{"compound": "As4S5", "space_group": "P2_1", "system": "in the P4S5 lattice", "method": "HSE06+D3(BJ)", "calculated band gap [eV]": 2.34}
{"compound": "TaCo2Al", "space_group": "Fm-3m", "method": "SCAN", "energy of formation [eV per atom]": -0.60}
{"compound": "Y2ScRh3Ni3In3", "space_group": "Imm2", "system": "under biaxial strain of -0.5% in the (010) plane", "method": "PBEsol", "volume [Å³ per atom]": 16.6}
{"compound": "LaGaOSe2", "space_group": "Aem2", "method": "r2SCAN", "lowest optical phonon at the zone centre (negative if imaginary) [cm⁻¹]": -117.3}
{"compound": "SrCaMgPBi", "space_group": "Cmc21", "method": "HSE06", "calculated band gap [eV]": 1.26}
{"compound": "Rb3ScBr6", "space_group": "R-3", "method": "LDA", "energy of formation [eV per atom]": -2.03}
{"compound": "Pt5In", "space_group": "P-62m", "method": "HSE06", "remark": "doubtful: it includes the strain energy of another functional's geometry", "energy of formation [eV per atom]": -0.28}
{"compound": "HfNbInC", "space_group": "P-3m1", "method": "SevenNet-l3i5 (machine-learned potential)", "lowest optical phonon at the zone centre (negative if imaginary) [cm⁻¹]": 41.10}
{"compound": "ordered Hf1.5Zr0.5In", "space_group": "P-3m1", "method": "revTPSS", "remark": "doubtful: it includes the strain energy of another functional's geometry", "energy of mixing from Zr2In and Hf2In in the P63/mmc structure [meV/atom]": 1.191}
{"compound": "ordered CdS0.75Te0.25", "space_group": "P-4m2", "method": "PET-OMat-S (machine-learned potential)", "shear modulus (Hill average) [GPa]": 15.74, "Young's modulus (Hill average) [GPa]": 42.54, "elastic constant C11 [GPa]": 76.01, "elastic constant C12 [GPa]": 27.15, "elastic constant C13 [GPa]": 41.02, "elastic constant C33 [GPa]": 59.20}
{"compound": "VZr2Se5S", "space_group": "Cm", "method": "HSE12s", "remark": "doubtful: it includes the strain energy of another functional's geometry", "energy of mixing from VZr2S6 and VZr2Se6 in the P-31m structure [meV/atom]": -0.183}
{"compound": "primitive-mixed CuAu Cu2ZnSnS4", "system": "under biaxial strain of -3.6% in the (001) plane", "method": "LDA", "remark": "without LO-TO splitting", "top optical phonon [cm⁻¹]": 344, "lab value": "unstrained Cu2ZnSnS4 (I-4): highest zone-centre phonon = 352 cm⁻¹ (single crystal, polarised Raman scattering)"}
{"compound": "TaN2F4", "space_group": "P-1", "system": "in the VN2F4 lattice", "method": "PBEsol", "calculated band gap [eV]": 0.00}
{"compound": "ScAl4As5", "space_group": "I-4", "method": "PBEsol", "static permittivity": 12.3}
{"compound": "ordered Hg0.8Zn0.2S0.4Te0.6", "space_group": "R3m", "system": "in the Cd4ZnS2Te3 lattice", "method": "PBE0", "calculated band gap [eV]": 0.44}
{"compound": "LaAu2Ga2", "space_group": "I4/mmm", "method": "HSE06", "volume [Å³ per atom]": 21.0}
{"compound": "chalcostibite CuSbS2", "system": "-0.8% [010] uniaxial strain", "method": "TASK", "calculated band gap [eV]": 1.42, "lab value": "CuSbS2 (Pnma): optical gap = 1.5 eV (surface oxidised to antimony oxide, optical measurements)"}
{"compound": "Ti2TaSn", "space_group": "Cmcm", "method": "r2SCAN", "density of states within about 0.2 eV of the Fermi level [states/eV per atom]": 0.804}
{"compound": "ordered Hf1.5Zr0.5Pd3Ag", "space_group": "I4mm", "method": "r2SCAN", "volume [Å³ per atom]": 17.3}
{"compound": "ordered MgSe0.5S0.5", "space_group": "P3m1", "system": "m/n superlattice, m = 1, n = 1", "method": "DD-PBE0", "calculated band gap [eV]": 4.38}
{"compound": "MgGaScSe2Te2", "space_group": "C2", "method": "PET-MAD-S 1.6 (machine-learned potential)", "lowest optical phonon at the zone centre (negative if imaginary) [cm⁻¹]": 55.11}
{"compound": "NiCu4Sn", "space_group": "F-43m", "method": "AM05+SOC", "density of states within about 0.2 eV of the Fermi level [states/eV per atom]": 0.585}
{"compound": "Ga4N2PAs", "space_group": "Pmm2", "method": "LDA", "energy of formation [eV per atom]": -0.30}
{"compound": "Sr2LaTaO6", "space_group": "R-3", "method": "LDA", "remark": "doubtful: it includes the strain energy of another functional's geometry", "energy of formation [eV per atom]": -3.47}
{"compound": "ZrAuGa", "space_group": "F-43m", "method": "PBEsol", "Poisson's ratio (Hill average)": 0.322, "longitudinal speed of sound in a polycrystal [km/s]": 4.514, "transverse speed of sound in a polycrystal [km/s]": 2.311, "elastic Debye temperature [K]": 283.6}
{"compound": "MgCd2Zn3Se6", "space_group": "Cm", "method": "PBEsol", "volume [Å³ per atom]": 24.8}
{"compound": "BeHgGe2P4", "space_group": "I-4", "method": "HISS", "calculated smallest direct gap [eV]": 2.306, "hole mass (harmonic mean over directions) [m_e]": 0.235}
{"compound": "TiPdNi2Ge2", "space_group": "P4mm", "method": "r2SCAN", "remark": "without LO-TO splitting", "top optical phonon [cm⁻¹]": 288}
{"compound": "La3PAs2", "space_group": "Immm", "method": "r2SCAN+SOC", "volume [Å³ per atom]": 29.2}
{"compound": "BeCuP", "space_group": "F-43m", "method": "MACE-MPA-0+D3(BJ) (machine-learned potential)", "volume [Å³ per atom]": 12.2}
{"compound": "Cs2LiInF6", "space_group": "P-3m1", "system": "+2.25% [11-20]/[0001] shear strain", "method": "HSE06", "lowest optical phonon at the zone centre (negative if imaginary) [cm⁻¹]": 38.57}
{"compound": "BaPdAs2", "space_group": "Cmcm", "method": "PBEsol+DMFT", "largest lasting moment of a d shell in the paramagnet [μB]": 0.000, "largest instantaneous moment of a d shell [μB]": 0.751, "mass enhancement of the quasiparticles": 1.012}